{"formula": "cuprostibite (dicopper antimonide)", "case": "-1.5% uniaxial strain along [110]", "expt.": "unstrained Cu2Sb (P4/nmm): volume = 16.28 Å³/atom (diffraction)", "xc": "AM05", "volume [Å3/atom]": 15.7}